Li4Pr4OsMo7O32 (space group P1) was studied in r2SCANh (remark: 4f levels left out), where its theoretical electronic band gap equals 1.67 eV.

Within r²SCAN, monoclinic CLuSc (space group C2/m, monoclinic) is found to have a compression modulus of 80 GPa.

Within r²SCAN, the (11-2) surface of SrNdAlGeO6 (space group P21/m) is found to have a surface energy of 1.51 J m-2.

Within r²SCAN, orthorhombic AuEr₅Pd₂ (space group Pnma, orthorhombic) is found to have a ρ of 10.64 g/cm^3, an energy relative to the most stable decomposition products of 86 meV/atom and a Fermi-level density of states of 0.93 per eV per atom.

The (011̄5) facet of rhombohedral Mg₂Sb₂Sr₂Te (space group R3̄m, rhombohedral) was studied in r2SCAN+rVV10, where its surface energy equals 0.51 J m-2.

Within r²SCAN, orthorhombic Al₂₅Co₂₁Cu₆Ge₂ (space group Cmmm, orthorhombic) is found to have a formation energy of -0.44 eV/atom.

Interstitial H in NiSi2 (space group Fm-3m) was studied in LDA, where its binding energy of a single interstitial H atom equals -1.20 eV, its change in cell volume induced by one extra hydrogen atom equals -0.3 Å^3 and its total magnetic moment of the cell with one extra H atom relative to the pristine cell equals 0.00 μ_B.

hexagonal SbTe₂Ti₂ (space group P6₃/mmc, hexagonal) was studied in r²SCAN, where its formation energy equals -0.71 eV/atom.

Within r²SCAN, monoclinic Nb₃O₈Tl (space group P2₁/m, monoclinic) is found to have a cell volume per atom of 16.0 A^3/atom.

Within r²SCAN, tetragonal GeSSc (space group P4/nmm, tetragonal) is found to have a compression modulus of 94 GPa.

defect stannite mercury gallium sulfide was studied in r²SCAN, where its formation energy equals -0.66 eV/atom.

Within r²SCAN, tetragonal CaO₅Te₂ (space group P4₂/nbc, tetragonal) is found to have a compression modulus of 47 GPa.

SnS (space group P21/m) was studied in HSE06+D3, where its formation energy equals -0.52 eV/atom. Experiment gives SnS (Pnma) a formation enthalpy of -100 kJ/mol.

Within r2SCAN+rVV10, the (101̄4) facet of rhombohedral N₂ScY (space group R3̄m, rhombohedral) is found to have a semilocal ionization energy of 3.55 eV and an electron affinity χ from a semilocal functional of 3.18 eV.

orthorhombic HfMg₂Se₈Sn₂ (space group P2₁2₁2₁, orthorhombic) was studied in r2SCAN+rVV10, where its formation energy equals -0.96 eV/atom.

Within HSE06, monoclinic Nb₂O₇Sn₂ (space group C2/c, monoclinic) is found to have a theoretical Eg (direct) of 2.02 eV.